Simulation summary

## cubic Ta2Si in Fm-3m, No. 225
DFT (LDA) results
volume: 17.5 Å³ per atom

## monoclinic Ge7Sn in Cm, No. 8
GFN1-xTB (tight binding) results
volume: 25.2 Å³ per atom

## anatase (TiO2), -1.6% biaxial strain in the (100) plane
Buckingham (force field) results
volume: 11.0 Å³ per atom
measured: unstrained TiO2 (I41/amd): volume 11.36 Å³/atom (diffraction)

## rhombohedral ZnHgSSe in R3m, No. 160, +2% biaxial strain in the (0001) plane
DFT (LDA) results
volume: 23.7 Å³ per atom

## CoFe in P3m1
DFT-PBEsol results
volume: 10.7 Å³ per atom
measured: CoFe (Pm-3m): volume 11.66 Å³/atom (diffraction)

## orthorhombic NbAlO4 in Imm2, No. 44, +2% biaxial strain in the (001) plane
DFT-PBE results
volume: 17.1 Å³ per atom

## tetragonal Pd2BaP2 in I4/mmm, No. 139, started as C2/m
DFT-PBE results
volume: 19.9 Å³ per atom

## α-TeO2 in P4_12_12, No. 92, -1.5% biaxial strain in the (100) plane
DFT-PBEsol results
volume: 14.2 Å³ per atom
measured: unstrained TeO2 (P41212): volume 14.66 Å³/atom (diffraction)

## monoclinic ScLaO3 in P2_1/m, No. 11
MACE-MPA-0 (machine-learned potential) results
volume: 16.3 Å³ per atom
measured: ScLaO3 (Pnma): volume 13.31 Å³/atom (diffraction)

## tetragonal CoKF3 in P4/mmm, No. 123, -1% uniaxial strain along [100]
SevenNet-l3i5 (machine-learned potential) results
volume: 13.6 Å³ per atom
measured: unstrained CoKF3 (Pm-3m): volume 13.49 Å³/atom (diffraction)

## hexagonal Cu5Co3Ru2 in P-6m2, No. 187, +2% biaxial strain in the (10-10) plane
PET-OMat-S (machine-learned potential) results
volume: 12.3 Å³ per atom

## tetragonal Sn4RuMg in I4/mcm, No. 140
PET-OMat-S (machine-learned potential) results
volume: 22.3 Å³ per atom
measured: volume 21.21 Å³/atom (diffraction)

## AlBN2 in Pmmn, at 4 GPa
rev-vdW-DF2 results
volume: 8.9 Å³ per atom

## In5PAs2Sb2 in Imm2
DFT-PBE results
volume: 31.5 Å³ per atom

## tetragonal NiRuHf2 in P4/mmm, No. 123, -1% biaxial strain in the (001) plane
DFT-PBE results
volume: 16.5 Å³ per atom

## hexagonal TaC in P6_3mc, No. 186
DFT-PBEsol results
volume: 13.7 Å³ per atom
measured: TaC (Fm-3m): volume 11.04 Å³/atom (diffraction)

## matlockite PbFCl, at 4 GPa
DFT-PBEsol results
volume: 18.7 Å³ per atom
measured: PbFCl (P4/nmm) at ambient pressure: volume 20.40 Å³/atom (diffraction)

## orthorhombic WSb2 in Pnnm, No. 58
PET-OMat-S (machine-learned potential) results
volume: 23.6 Å³ per atom

## rhombohedral Al4P2AsSb in R3m, No. 160
MACE-MPA-0+D3(BJ) (machine-learned potential) results
volume: 22.5 Å³ per atom

## Ge7Si3 in R3m, +3% biaxial strain in the (0001) plane
Tersoff (force field) results
volume: 22.9 Å³ per atom

## orthorhombic Cd5S3SeTe in Imm2, No. 44, at 8 GPa
vdW-DF results
volume: 26.1 Å³ per atom

## hexagonal AgCaAs in P-62m, No. 189
PET-OMAD-S (machine-learned potential) results
volume: 20.6 Å³ per atom
measured: volume 21.32 Å³/atom (diffraction)

## orthorhombic InGaN2 in Pmn2_1, No. 31, Pm order with 50% unlike pairs
DFT (LDA) results
volume: 13.0 Å³ per atom

## orthorhombic TiWHfN3 in Imm2, No. 44
vdW-DF-C09 results
volume: 10.4 Å³ per atom